First-principles data

Within GGA-PBE, AsClMg2 (P3m1) ((0001)-plane biaxial strain: +2.4%) is found to have a calculated smallest direct gap of 1.370 eV.
AlInO3 (R3c) (P = 15 GPa) was studied in DFT-LDA, where its calculated smallest direct gap equals 2.487 eV.
Within r2SCAN meta-GGA, W3MoO12 (P4/mmm) (+2.4% biaxial strain in the (110) plane) is found to have a calculated smallest direct gap of 0.538 eV.
AlGaO3 (R3c) was studied in PBE0@PBE, where its calculated smallest direct gap equals 6.509 eV. As measured, AlGaO3 (alloy, R-3c) has a band gap of 6.45 eV (film, XPS energy-loss onset).
Mg2O3Zn (P-3m1) (ε_biax = +2% in the (0001) plane, all other strains zero) was studied in HSE06@PBE, where its calculated smallest direct gap equals 5.091 eV.
Within GGA-PBEsol, CuHfN2Na (P-4m2) is found to have a calculated smallest direct gap of 0.872 eV.
Bi2HgO6Ti (P4mm) (P = 2 GPa) was studied in DFT-LDA, where its calculated smallest direct gap equals 2.035 eV.
Within HSE06 hybrid DFT, InAl5N6 (R3) is found to have a calculated smallest direct gap of 4.234 eV.